r2SCAN+U+rVV10 gives FeSb$_2$O(CO$_2$)F$_{11}$ (P1, No. 1) a volume per atom of 13.9 Å³ per atom. HSE06 gives strontium metatantalate (C2/m, No. 12) a volume per atom of 14.7 Å³ per atom. In the lab, SrTa2O6 (Pnma) shows a volume of 13.12 Å³/atom (diffraction). HSE06 predicts that Tl$_4$MgNb$_2$O$_8$ (C2/m, No. 12) has a volume per atom of 21.0 Å³ per atom. r2SCAN predicts that ordered NaInBiSb$_{2.5}$As$_{0.5}$ (Pm, No. 6) has a volume per atom of 33.6 Å³ per atom.